Computed values

We ran r²SCAN on GaAlAs2Sb4 (Cm) and found that its minimum optical phonon frequency ω_min at the Γ point (imaginary modes negative) is 25.76 cm-1.
We ran r²SCAN on Ir4In4AlB (C2/m) and found that its computed E_g is 0.00 eV.
When Ca2LaBiO6 (C2/m) (on the lattice of Ca2LaNbO6) is calculated with HSE06, the computed direct gap E_g,dir is 3.682 eV.
We ran PBEsol on Mg2CdZnTe4 (Pmm2) (remark: without LO-TO splitting) and found that its highest-frequency Γ mode without LO–TO splitting is 264 cm-1.
In experiments on CdIn2Te4 (I-4), the band gap is 1.27 eV (optical absorption). We ran r2SCAN+rVV10 on defect chalcopyrite cadmium indium telluride and found that its computed E_g is 1.28 eV.
We ran PBEsol on HfZr2C (Cmmm) (remark: without LO-TO splitting) and found that its highest-frequency Γ mode without LO–TO splitting is 638 cm-1.
When BaAu2Sb2 (P21/m) is calculated with optB86b-vdW (remark: doubtful: it includes the strain energy of another functional's geometry), the E_form is -0.62 eV per atom.
We ran LDA on Ag3Ga2 (P-3m1) and found that its minimum optical phonon frequency ω_min at the Γ point (imaginary modes negative) is 64.12 cm-1.